Crystal & Symmetry & System & Theory & Remark & top zone-centre optical mode [1/cm] & experiment \\
\hline
cubic Cu3SbS4 & P-43m & -2.4% uniaxial strain parallel to [111] & PET-OMat-S (machine-learned potential) & without LO-TO splitting & 295 & Cu3SbS4 (I-42m): highest zone-centre phonon = 340 cm⁻¹ (nanostructure, micro-Raman) \\
GaGeO3 & P-31m & - & PET-OMat-S (machine-learned potential) & without LO-TO splitting & 691 & - \\
tetragonal AgHg2BSe4 & I-4 & -1.6% (001) biaxial strain & PBEsol & without LO-TO splitting & 551 & - \\
tetragonal Ti3RePt2 & P4/mmm & - & PBEsol & without LO-TO splitting & 309 & - \\
orthorhombic SnGeSi6 & Pmm2 & sheared by +4.5% between the [010] and [001] axes & PBEsol & without LO-TO splitting & 482 & - \\
InCuAsO4 & I-4 & - & r2SCAN & without LO-TO splitting & 744 & - \\
RuCuZn2 & Fm-3m & - & PBEsol & without LO-TO splitting & 232 & - \\
cubic Cs3SO4Br & P-43m & - & SevenNet-0 (machine-learned potential) & without LO-TO splitting & 975 & - \\